DFT results

crystal & symmetry & system & theory & remark & result & measured \\
\hline
GeSc$_{2}$Se$_{2}$Te$_{2}$ & - & free-standing 2D crystal & rev-vdW-DF2 & doubtful & EA 5.25 eV & - \\
PtPdSi & Pm & +0.75% biaxial strain in the (001) plane & DFT-PBEsol & - & average volume per atom 14.2 A^3/atom & - \\
OsAl2 & I4/mmm & -1.6% biaxial strain in the (001) plane & PET-OMAD-S (machine-learned potential) & - & average volume per atom 13.5 A^3/atom & - \\
w-BN & P63mc & - & PBEsol+D3(BJ) & - & calculated minimum vertical band gap 8.354 eV & BN (hexagonal (layered), P63/mmc): smallest direct gap 6.42 eV (film, 300 K, photocurrent excitation spectroscopy) \\
BaCaTi$_{2}$O$_{6}$ & No. 6 & at 12 GPa & DFT-PBEsol & - & hole effective mass (harmonic mean over directions) 1.108 m_0 & - \\
zinc-blende HgSe & - & +1.2% biaxial strain in the (111) plane & PBEsol+D3(BJ)-ATM & - & average volume per atom 28.4 A^3/atom & unstrained HgSe (F-43m): volume 28.07 Å³/atom (diffraction) \\
β-Mg$_{3}$As$_{2}$ & - & +1% biaxial strain in the (10-10) plane & revTPSS & doubtful & conduction-band effective mass 0.31 m_0 & - \\
In$_{4}$BP$_{5}$ & No. 8 & - & DFT-PBE & doubtful: the gap is so narrow that the bands may be inverted & hole effective mass (harmonic mean over directions) 0.121 m_0 & - \\
Mn$_{3}$Ru$_{3}$In$_{2}$C$_{2}$ & No. 47 & - & DFT-PBEsol & not the ground state & calculated bandgap energy 0.00 eV & - \\
CrMoO6 & P4/mmm & at 7.5 GPa & DFT-PBEsol & - & average volume per atom 12.2 A^3/atom & - \\
ZnCdGaSc3O8 & R3m & - & AM05 & - & calculated bandgap energy 2.72 eV & - \\
Li$_{3}$NbS$_{4}$ & No. 215 & +1.5% biaxial strain in the (001) plane & optB88-vdW & - & average volume per atom 27.7 A^3/atom & - \\